Computed values

Within HSE06, Mg3SiSe (P3m1) is found to have a calculated band gap of 0.3 eV.

Within HSE06, Pb3As2O8 (C2) (with the lattice vectors of Pb3V2O8) is found to have a calculated band gap of 4.7 eV.

Within r2SCAN+rVV10, Ta2SiS2 (R-3m) is found to have a calculated band gap of 0.0 eV.

In4Ga4SSe7 (P3m1) was studied in r²SCAN, where its calculated band gap equals 0.9 eV.

W4SeS7 (R3m) (biaxial ε∥ = -1%, (0001) plane) was studied in vdW-DF-C09, where its calculated band gap equals 0.9 eV.

Experimentally, GeBi4Te7 (P-3m1) has a band gap of 0.21 eV (electrical resistivity). GeBi4Te7 (P-3m1) was studied in HSE06, where its calculated band gap equals 0.7 eV.

Experimentally, unstrained CdSiO3 (P21/c) has a band gap of 5.1 eV (powder, 10 K, synchrotron UV-VUV luminescence excitation edge). Within PBEsol, CdSiO3 (C2/m) (biaxial ε∥ = -4.5%, (100) plane) is found to have a calculated band gap of 2.1 eV.

Within HSEsol, Si3Sb4 (Fd-3m) is found to have a calculated band gap of 0.0 eV.

Within r²SCAN, TaNbVN3 (P-6m2) (P-6m2 ordering, 0% unlike pairs) is found to have a calculated band gap of 0.0 eV.

Measurements on unstrained MoTe2 (2H, P63/mmc) find a band gap of 0.88 eV (300 K, infrared measurement at ambient conditions). Within GW (G0W0 from LDA), 2H-MoTe2 (P63/mmc) (biaxial ε∥ = -2%, (0001) plane) is found to have a calculated band gap of 1.0 eV.

In the lab, Al2O3 (R-3c) shows a band gap of 8.8 eV (α, 300 K). alpha-Al2O3 (R-3c) was studied in TASK, where its calculated band gap equals 8.6 eV.

Pb2SbBr (P3m1) (biaxial ε∥ = +0.75%, (0001) plane) was studied in PBE, where its calculated band gap equals 0.4 eV.

Al2PAs (Cm) (biaxial ε∥ = -0.8%, (001) plane) was studied in HSE06@PBE, where its calculated band gap equals 2.1 eV.

Within RPBE, SrPtZn (Ima2) is found to have a calculated band gap of 0.0 eV.

Within HSE06@PBE, CsAsBr4 (Cmmm) (with the lattice vectors of CsAsI4) is found to have a calculated band gap of 2.2 eV.

CdZnS2 (F-43m) was studied in PBE, where its calculated band gap equals 1.3 eV.

Within PBE, CdZn3Te4 (Amm2) (+0.8% [001] uniaxial strain) is found to have a calculated band gap of 0.8 eV.

ZrTaSnSe6 (P3m1) (+1% [11-20] uniaxial strain) was studied in rev-vdW-DF2, where its calculated band gap equals 0.0 eV.

Within GLLB-SC, Mg5ZnO6 (C2/m) is found to have a calculated band gap of 6.1 eV.

A nanosheet of MoWS4 was studied in LDA, where its calculated band gap equals 1.7 eV.

Within PBE, CsPbBr3 (I4/mcm) is found to have a calculated band gap of 1.5 eV.

Within SCAN, ScAlO3 perovskite (Pnma) (+2.4% biaxial strain in the (001) plane, other dimensions held) is found to have a calculated band gap of 5.1 eV.

Ru2CuAl (Pmn21) (biaxial ε∥ = +3%, (001) plane) was studied in PBEsol, where its calculated band gap equals 0.0 eV.

Within HSE06, Hf3Si3N8 (Imm2) is found to have a calculated band gap of 2.4 eV.

Within LDA, alpha-NaAlO2 is found to have a calculated band gap of 4.6 eV.

Within GW (G0W0 from PBE), Ga2AlP3 (P3m1) (with the lattice vectors of Ga2AlAs3) is found to have a calculated band gap of 1.5 eV.

B2 TaW was studied in RPBE, where its calculated band gap equals 0.0 eV.

Experimentally, PbSnO3 (Fd-3m) has a band gap of 2.8 eV (powder, UV-vis diffuse reflectance). Within GW (G0W0 from PBE), cubic perovskite PbSnO3 is found to have a calculated band gap of 2.1 eV.

Sb2Ga2PAs3 (Pm) was studied in HSE06@PBE, where its calculated band gap equals 1.2 eV.

ScInN2 (R-3m) (biaxial ε∥ = +1.2%, (0001) plane) was studied in WC, where its calculated band gap equals 1.9 eV.

Within PBE, ScBSb2 (P3m1) is found to have a calculated band gap of 0.0 eV.

Within r2SCAN+D3(BJ), Sr4RhSbO8 (C2/m) (+2.25% uniaxial strain along [010], other dimensions held) is found to have a calculated band gap of 0.3 eV.